Calculated properties

A two-dimensional crystal of 16H polytype of CdI2 (P6_3mc, no. 186) (1L nanosheet) was studied in HSE12s, where its calculated Eg^dir equals 3.711 eV. Experimentally, CdI2 (4-layer polytype, P-3m1) has a smallest direct gap of 3.6 eV (film, 150 nm, 295 K, optical absorption). A neutral H interstitial in TaIr7 (Fm-3m, no. 225) (supercell size: 32 atoms, chemical potential limit: Ir-rich) was studied in optB88-vdW (remark: doubtful: it includes the strain energy of another functional's geometry), where its E_form equals 1.11 eV. Within r2SCAN+D3(BJ), Cl on the S site (site 1 of 4) in W3SnS4Se4 (Pm, no. 6) (substitution level 1/8) is found to have an energy of substitution of 0.97 eV. Within PBEsol, Pd3Au3Ag (P6_3/m, no. 176) is found to have a density of states within about 0.4 eV of the Fermi energy of 0.747 states/eV per atom, a Hill-averaged shear modulus GH of 46.46 GPa, an E_VRH of 128.1 GPa, an elastic tensor component C11 of 252.7 GPa, an elastic tensor component C12 of 154.6 GPa and an elastic tensor component C13 of 124.1 GPa. HfTa2TiSi2 (Pmc2_1, no. 26) was studied in r2SCAN+SOC, where its density of states within about 0.4 eV of the Fermi energy equals 0.530 states/eV per atom and its enthalpy of mixing ΔH_mix from the P4/mbm end members TaTiSi and HfTaSi equals 3.080 meV/atom. HfCr2Al5 (C2/m, no. 12) was studied in PBEsol, where its density of states within about 0.4 eV of the Fermi energy equals 0.620 states/eV per atom. Within rev-vdW-DF2, CoTeI (P2_1/m, no. 11) is found to have a calculated energy gap of 0.15 eV. Pb on the Ta site in Ba2LaTaO6 (C2/m, no. 12) (substitution level 1/4) was studied in PBEsol, where its calculated widest gap in the density of states around EF equals 2.783 eV and its calculated HOMO-LUMO energy gap ΔEHL equals 0.000 eV. Zr6RuTeSe (P-6, no. 174) was studied in PBEsol, where its formation energy per atom equals -0.71 eV per atom. The (10-10) surface plane of Sc3IrGa5 (P-62m, no. 189) (17.1 Å thick film) was studied in HSE06, where its work function equals 3.67 eV. A neutral N vacancy defect (site 1 of 4) in In5AlN4As2 (P3m1, no. 156) (simulation box of 36 atoms) was studied in r2SCAN, where its density of states within about 0.4 eV of the Fermi energy equals 0.190 states/eV per atom. A neutral Nb vacancy (site 3 of 6) in TaNb14Ir (Cmmm) (32-atom cell, from the pure elements) was studied in PET-MAD-S 1.6 (machine-learned potential), where its E_form equals 2.58 eV. The (11-20) surface plane of CoNi (P-6m2, no. 187) (6.1 Å thick film) was studied in PET-OMat-S (machine-learned potential), where its surface energy σ equals 2.51 J m⁻². Within HSE06, Hf substituting for Cu in CuCNS (P63mc) (1 in 8) is found to have a calculated widest gap in the density of states around EF of 1.577 eV, a calculated HOMO-LUMO energy gap ΔEHL of 1.108 eV and a net spin magnetization integrated over the cell of 3 μ_B. When undoped CuCNS (P63mc) is measured, the band gap is 3.6 eV. Within HISS, LaRhSiN (P4/nmm, no. 129) is found to have a density of states within about 0.4 eV of the Fermi energy of 0.248 states/eV per atom. Mg6CrWN8 (Cm, no. 8) was studied in r2SCAN, where its hole effective mass (harmonic mean over directions) equals 1.155 m_0 and its enthalpy of mixing ΔH_mix from the C2/m end members Mg3CrN4 and Mg3WN4 equals 9.964 meV/atom. Hf4Bi5Sb3 (Fmm2, no. 42) was studied in PET-MAD-S 1.6 (machine-learned potential), where its Hill-averaged shear modulus GH equals 28.84 GPa, its E_VRH equals 77.67 GPa, its Γ-point frequency of the computational cell's topmost phonon branch equals 176.6 1/cm, its enthalpy of mixing ΔH_mix from the P4/nmm end members HfSb2 and HfBi2 equals 4.649 meV/atom, its Poisson's ratio (Voigt–Reuss–Hill average) equals 0.347 and its vL (polycrystal) equals 3.293 km s⁻¹. Within r2SCAN, I on the Se site (site 4 of 6) in CaAsSe3 (P1, no. 1) (substitution level 1/18) (remark: doubtful: the cell, or its vacuum, may be too small for this result) is found to have an energy of substitution of 0.35 eV. A neutral Sr vacancy in SrMg2Rh2 (P4/mbm) (30-atom cell, from the pure elements) was studied in HSE06 (remark: doubtful: it includes the strain energy of another functional's geometry), where its E_form equals 1.02 eV. The (110) surface plane of PtAu3 (Pmmm, no. 47) (9.3 Å thick film) was studied in r2SCAN, where its mean nearest-neighbor separation equals 2.819 Å, its z_max − z_min of the slab's atomic positions equals 7.216 Å and its shortest nearest-neighbor distance equals 2.771 Å. Within r2SCAN, a neutral Zn vacancy in CaAg8Zn4 (C2/m) (26-atom cell, from the pure elements) is found to have an E_form of 0.89 eV. Within HSEsol, the (001) surface plane of CaAuBiSe3 (P2_1/m, no. 11) (9.5 Å thick film) is found to have a calculated energy gap of 1.15 eV. Within PBEsol+D3(BJ), a neutral As vacancy defect in Cs2AsTe3 (P2_1/c, no. 14) (supercell size: 24 atoms, reference: pure elements) (remark: doubtful: it includes the strain energy of another functional's geometry) is found to have an E_form of 0.60 eV. Within PBEsol, the (001) surface plane of LaSbO4 (I4_1/a, no. 88) (11.6 Å thick film) is found to have a VBM depth below vacuum of 7.11 eV. Within PBEsol+U, CsRbMgMnF6 (Pmmm, no. 47) is found to have a net magnetic moment μ of 0.50 μ_B/atom. Within PBEsol, Fr2NaInF6 (Fm-3m) is found to have a Poisson's ratio (Voigt–Reuss–Hill average) of 0.288, a vL (polycrystal) of 3.073 km s⁻¹, a transverse wave speed cT in a polycrystalline solid of 1.676 km s⁻¹ and a Debye temperature derived from elastic moduli of 211.7 K. Within HSE06, Nb on the vanadium site (14-fold site) in V3Cr (P4/mmm, no. 123) (substitution level 1/24) is found to have a density of states within about 0.4 eV of the Fermi energy of 0.918 states/eV per atom. Within r2SCAN+rVV10, the (010) surface plane of MgRuIn2 (Cmcm, no. 63) (10.5 Å thick film) is found to have a work function of 3.21 eV. A neutral At vacancy defect in a sheet of CdAt2 (simulation box of 36 atoms) was studied in HSE06, where its work function equals 3.81 eV. Tl on the In site in ScPtPdIn (F-43m, no. 216) (substitution level 1/8) was studied in optB88-vdW, where its density of states within about 0.4 eV of the Fermi energy equals 0.503 states/eV per atom. The (110) surface plane of NbIr8 (I4/mmm, no. 139) (17.4 Å thick film) was studied in HISS, where its work function equals 5.25 eV. Sn on the Al site in Y3CuAl3Si2 (P31m, no. 157) (substitution level 1/9) was studied in PBEsol, where its density of states within about 0.4 eV of the Fermi energy equals 0.401 states/eV per atom.